Simulation summary

Q: What does rMS-RPBEl give for Ti2NbSn (Fm-3m)?
A: The volume is 18 Å³ per atom.

Task: estimate the PBEsol result for Zn₂SrBaO₄ (Pmn2₁).
Answer: volume 14 Å³ per atom

Q: What does optB88-vdW give for PtIr₂ (I4/mmm)?
A: The volume is 15 Å³ per atom.

Task: estimate the PBEsol result for GeSn₆C (P3m1).
Answer: volume 28 Å³ per atom

Task: estimate the HSE06 result for AcAg2BSe3S (P1).
Answer: volume 22 Å³ per atom

Task: estimate the rVV10 result for Mo₂O₂IBr₃ (P1) (remark: doubtful: it relaxed to a cell whose proportions differ from the given one's by over 8%).
Answer: volume 24 Å³ per atom

Q: What does WC give for B3 aluminum antimonide?
A: The volume is 29 Å³ per atom.
Experimentally, it has a volume of 28.86 Å³/atom (diffraction).

Task: estimate the HSE06 result for Zn₂Ni₂NbTi (P-3m1) (at a pressure of 5 GPa).
Answer: volume 13 Å³ per atom

Task: estimate the AM05 result for AlIn₃P₄ (Pmm2).
Answer: volume 24 Å³ per atom

Q: What does PET-OMat-S (machine-learned potential) give for Pt₃Ti₂ZrSi₃ (P3m1) (-2% (0001) biaxial strain)?
A: The volume is 17 Å³ per atom.

Q: What does HSE06 give for Nb2Ni4Al3Ge3 (I4/mmm)?
A: The volume is 13 Å³ per atom.

Q: What does LDA give for SnAuSb (P3m1) (at a pressure of 1.5 GPa)?
A: The volume is 23 Å³ per atom.